Simulation summary

Lu3TeS2 (P-3m1) was studied in HSE06 hybrid DFT, where its elastic constant C33 equals 129.5 GPa, its elastic constant C44 equals 65.86 GPa, its Poisson's ratio (Hill average) equals 0.310, its longitudinal speed of sound in a polycrystal equals 3.967 km/s, its transverse speed of sound in a polycrystal equals 2.082 km/s and its elastic Debye temperature equals 247.7 K.
Hf2CSb (R-3m) (on the lattice of Ti2CSb) was studied in WC, where its density of states within about 0.2 eV of the Fermi level equals 0.495 states/eV per atom and its mean Fermi velocity equals 5.596 10⁵ m/s.
Within r2SCAN meta-GGA, HfZrAu2 (Pmmm) is found to have a density of states within about 0.2 eV of the Fermi level of 0.979 states/eV per atom, a mean Fermi velocity of 4.913 10⁵ m/s, a Drude plasma energy (mean over directions) of 6.529 eV and a resistivity times mean free path, ρλ (mean over directions) of 7.092 10⁻¹⁶ Ω m².
Be2HgCd2Se5 (R3m) was studied in r2SCAN meta-GGA, where its formation energy equals -0.6 eV/atom.
3R-WS2 (+3% shear strain between [1-100] and [11-20]) was studied in MS0, where its calculated smallest direct gap equals 1.932 eV. In experiments on unstrained WS2 (3R, R3m), the smallest direct gap is 2.06 eV (77 K, A exciton transition energy, exciton binding not added).
Within DFT-LDA, Sn3Si (Pmma) is found to have a formation energy of 0.1 eV/atom.
PbNbMg2 (C2/m) was studied in PBEsol+DMFT, where its largest lasting moment of a d shell in the paramagnet equals 0.596 μB, its largest instantaneous moment of a d shell equals 1.895 μB and its mass enhancement of the quasiparticles equals 1.381.
Within r2SCAN meta-GGA, ordered Hf0.75Ti0.25Ir (Imm2) is found to have a longest distance from Hf to its first shell of neighbours of 3.526 Å.
Sr3SSe2 (P-3m1) was studied in DFT-LDA, where its mean electron effective mass equals 0.39 m_e.
Sc2HgSe2Te2 (C2) (+3% biaxial strain in the (001) plane, other dimensions held) was studied in r2SCAN meta-GGA, where its energy relative to the unstrained cell equals 9.402 meV/atom and its mean in-plane stress, positive in tension equals 1.393 GPa.
Within DFT (PBEsol), TaPd2Pt (P4/mmm) is found to have a density of states within about 0.2 eV of the Fermi level of 1.439 states/eV per atom, a mean Fermi velocity of 2.242 10⁵ m/s, a shear modulus (Hill average) of 67.31 GPa, a Young's modulus (Hill average) of 185.4 GPa, an elastic constant C11 of 348.3 GPa and an elastic constant C12 of 220.4 GPa.
Within PET-MAD-S 1.6 (machine-learned potential), PbLi2GeS3Se (Cm) (+1% biaxial strain in the (010) plane) is found to have an energy relative to the unstrained cell of 0.835 meV/atom and a mean in-plane stress, positive in tension of 0.619 GPa.
Within optB88-vdW, AlIn5As6 (P3m1) (remark: doubtful: it includes the strain energy of another functional's geometry) is found to have a formation energy of -0.3 eV/atom.
Within HSE06 hybrid DFT, Sr6S5Se (C2/m) is found to have a lattice constant a of 7.441 Å, a lattice constant b of 12.89 Å, a lattice constant c of 7.440 Å, a density of 3.777 g/cm³, a mean distance to the nearest neighbour of 3.008 Å and a β of the conventional cell of 109.5 °.
VMo2 (I4/mmm) was studied in DFT (PBEsol), where its density of states within about 0.2 eV of the Fermi level equals 0.521 states/eV per atom, its mean Fermi velocity equals 6.936 10⁵ m/s, its Drude plasma energy (mean over directions) equals 7.421 eV, its Drude plasma energy (in the basal plane) equals 7.506 eV, its Drude plasma energy (along c) equals 7.246 eV and its resistivity times mean free path, ρλ (mean over directions) equals 7.252 10⁻¹⁶ Ω m².
PdMg2H4 (I4/mmm) was studied in r2SCAN meta-GGA, where its volume equals 9 Å³/atom.
Within PET-OMat-S (machine-learned potential), Sn3GaCo4 (Pmmm) is found to have a volume of 15 Å³/atom.
CuIrAg4 (I422) was studied in DFT (PBEsol) (remark: without LO-TO splitting), where its highest zone-center phonon frequency equals 282 cm-1.
GaRbPH (P6_3mc) (on the lattice of RbAlPH) was studied in DFT (PBEsol), where its calculated smallest direct gap equals 1.681 eV.
Ni2LuSi2 (I4/mmm) (-2% uniaxial strain along [100]) was studied in PET-OMat-S (machine-learned potential), where its lowest optical phonon at the zone centre (negative if imaginary) equals 136.9 cm⁻¹.
Rh5W (P-62m) was studied in DFT (PBEsol), where its density of states within about 0.2 eV of the Fermi level equals 1.081 states/eV per atom, its shear modulus (Hill average) equals 141.3 GPa, its Young's modulus (Hill average) equals 368.2 GPa, its elastic constant C11 equals 515.5 GPa, its elastic constant C12 equals 210.9 GPa and its elastic constant C13 equals 193.6 GPa.
Within r2SCAN meta-GGA, AlLiS2 (I-42d) is found to have a volume of 20 Å³/atom.
Within HSE06 hybrid DFT, ZnO2 (Pa-3) (+1% biaxial strain in the (001) plane) is found to have a lowest optical phonon at the zone centre (negative if imaginary) of 131.3 cm⁻¹.
orthorhombic OsB2 (at 6 GPa) was studied in HSE06 hybrid DFT, where its volume equals 9 Å³/atom. When OsB2 (Pmmn) at ambient pressure is measured, the volume is 9.14 Å³/atom (diffraction).
Within DFT-LDA, Nb4N4S3O (P1) is found to have a calculated band gap of 0.0 eV.
Hg2ZnPbS4 (I-42m) was studied in DFT (PBEsol), where its calculated band gap equals 0.7 eV.
ZrScBa2O6 (Fm-3m) was studied in HSE06 hybrid DFT, where its density of states within about 0.2 eV of the Fermi level equals 0.494 states/eV per atom.
Within AK13, LiNbO3-type SnZnO3 (R3c) (+4.5% uniaxial strain along [1-100], other dimensions held) is found to have a mean electronic relative permittivity of 4.225 and a long-wavelength refractive index (mean over directions) of 2.056.
Within r2SCAN meta-GGA, ordered Hg0.75Cd0.25S (P-43m) (remark: without LO-TO splitting) is found to have a highest zone-center phonon frequency of 279 cm-1.
Hg3PClI2 (Pm) was studied in r2SCAN meta-GGA, where its density equals 6.755 g/cm³, its mean distance to the nearest neighbour equals 2.598 Å, its lattice constant a equals 6.867 Å, its lattice constant b equals 4.528 Å, its lattice constant c equals 7.379 Å and its β of the conventional cell equals 98.97 °.
C15 Cr2Ta was studied in DFT (PBEsol) (remark: without LO-TO splitting), where its highest zone-center phonon frequency equals 421 cm-1.
Within v2-sregTM, AlPd2Nb (P4/mmm) (at 2 GPa) is found to have a density of states within about 0.2 eV of the Fermi level of 0.589 states/eV per atom and a mean Fermi velocity of 4.701 10⁵ m/s.